{"formula": "Si7Tc4", "sg": "P-4c2, tetragonal", "xc": "r2SCAN shifted to the HSE06 gap", "refractive index at long wavelengths": 4.25, "electronic permittivity": 18.1, "refractive index at 589 nm": 5.81, "birefringence at long wavelengths": 0.340, "birefringence at 589 nm": 0.494, "onset of direct absorption at 1 per μm [eV]": 1.87}
{"formula": "alpha-V2O5", "sg": "Pmmn", "xc": "r2SCAN+rVV10", "elastic constant (C44) [GPa]": 42.4, "elastic constant (C55) [GPa]": 35.3, "elastic constant (C66) [GPa]": 45.3}
{"formula": "Ba3CaO9Sn2", "sg": "P-3m1, trigonal", "xc": "r²SCAN", "states at the Fermi level per eV per atom of its element (Ba 5d)": 0.049, "states at the Fermi level per eV per atom of its element (Ca 3d)": 0.033, "states at the Fermi level per eV per atom of its element (Sn 5s)": 0.00, "states at the Fermi level per eV per atom of its element (Sn 5p)": 0.007, "states at the Fermi level per eV per atom of its element (O 2p)": 0.70}
{"formula": "Ca8Ir2Sn", "sg": "C2", "xc": "r²SCAN", "elastic constant (C44) [GPa]": 19.4, "elastic constant (C55) [GPa]": 14.7, "elastic constant (C66) [GPa]": 8.0, "elastic constant (C15) [GPa]": 8.3, "elastic constant (C25) [GPa]": 3.7, "elastic constant (C35) [GPa]": -0.4}
{"formula": "Cl4I2O6Pb3", "sg": "C2/c, monoclinic", "xc": "r²SCAN", "elastic constant (C44) [GPa]": 13.6, "elastic constant (C55) [GPa]": 13.1, "elastic constant (C66) [GPa]": 9.8, "elastic constant (C15) [GPa]": 4.6, "elastic constant (C25) [GPa]": -2.3, "elastic constant (C35) [GPa]": -0.8}
{"formula": "I3InLi2", "sg": "C2/m, monoclinic", "xc": "r2SCAN+rVV10", "mean Bader charge (Li) [e]": 0.89, "mean Bader charge (In) [e]": 0.64, "mean Bader charge (I) [e]": -0.81}
{"formula": "ZrNiAl-type RuScSi", "lab value": "RuScSi (orthorhombic Co2P-type (TiNiSi-type), Pnma): Debye temperature = 388 K (calorimetric, low-temperature specific heat)", "xc": "r²SCAN", "remark": "metallic, and in good metals electrons carry most of the heat", "electronic thermal conductivity by Wiedemann Franz at 300 K [W/(m K)]": 8.3, "bulk over shear modulus": 1.56, "longitudinal sound speed [km/s]": 7.08, "transverse sound speed [km/s]": 4.16, "mean sound speed [km/s]": 4.61, "Debye temperature [K]": 552, "minimum lattice thermal conductivity [W/(m K)]": 1.4}
{"formula": "TlNpNbO6", "sg": "P-31c", "xc": "r²SCAN", "site moments (Np) [μB]": 1.02, "site moments (O) [μB]": -0.04}